DFT results

* MnBi₂Se₂Te₂ (R3̄m, rhombohedral), 2D form, 2 layers: PBE max. atomic spin moment m_s 4.226 Bohr magnetons
* RuNbO₄ (Cmmm, orthorhombic): PBEsol (remark: doubtful) max. atomic spin moment m_s 0.086 Bohr magnetons
* Rb₂ZnNiCl₆ (P3̄, trigonal): LDA max. atomic spin moment m_s 1.382 Bohr magnetons
* Na₂NiCl₄ (Pbam, orthorhombic): revPBE max. atomic spin moment m_s 1.516 Bohr magnetons
* alpha-iron, (111) slab, 4.0 Å film: PBEsol max. atomic spin moment m_s 2.785 Bohr magnetons
* TiCrI₆ (R3, rhombohedral), 2D form, 3 layers: r2SCAN+rVV10 max. atomic spin moment m_s 3.152 Bohr magnetons
* FeMnSSe (R3m), (11-20) surface, 3.5 Å film: WC max. atomic spin moment m_s 3.302 Bohr magnetons
* MgZnSi2N4 (Pc), neutral Si vacancy (site 1 of 2), 32-atom cell: PBEsol max. atomic spin moment m_s 0.520 Bohr magnetons
* copper chromium disulfide (R3m, rhombohedral): r²SCAN max. atomic spin moment m_s 2.778 Bohr magnetons [experiment: ordered moment 2.37 μB (for Cr, by neutron diffraction)]
* Ti₂NbVO₈ (P1, triclinic): PBEsol (remark: doubtful: the moment doesn't fit the electron count, so bands are partly filled on this k-mesh) max. atomic spin moment m_s 1.378 Bohr magnetons
* VCrP₂Se₈ (C2, monoclinic): r2SCAN+rVV10 max. atomic spin moment m_s 2.883 Bohr magnetons
* Sr2TiFeO6 (Fm-3m): HSE06 max. atomic spin moment m_s 3.545 Bohr magnetons
* Mg₄AsBr₃Cl₂ (P6̄2m, hexagonal), Cu_Mg defect (next to 2 As and 3 Br), 6.25% Cu: r²SCAN (remark: doubtful: the cell's symmetry or starting geometry may have kept it from a lower structure) max. atomic spin moment m_s 0.269 Bohr magnetons
* NiAs₂O₆ (P3̄1m, trigonal): PBE+U max. atomic spin moment m_s 1.803 Bohr magnetons [experiment: ordered moment 2.11 μB (for Ni, neutron powder diffraction)]
* Ni6GaSi (P4/mmm): PBEsol max. atomic spin moment m_s 0.130 Bohr magnetons
* manganese aluminate (I4₁/amd, tetragonal): PBE max. atomic spin moment m_s 3.865 Bohr magnetons [experiment: MnAl2O4 (spinel, Fd-3m): ordered moment 3.7 μB (for Mn, neutron diffraction)]